Calculated properties

Calculations on Sr2CaHgB4O10 (P-1) with HSE06, on the structure from r²SCAN, of the electrons alone, at long wavelengths yield a birefringence at the HSE06 level of 0.123 and a HSE06 refractive index of 1.693.
With r2SCAN, we obtain for orthorhombic magnesium silicon nitride (Pna2$_1$, #33) a static k value of 8.3. As measured, MgSiN2 (Pna21) has a static permittivity of 10 (powder).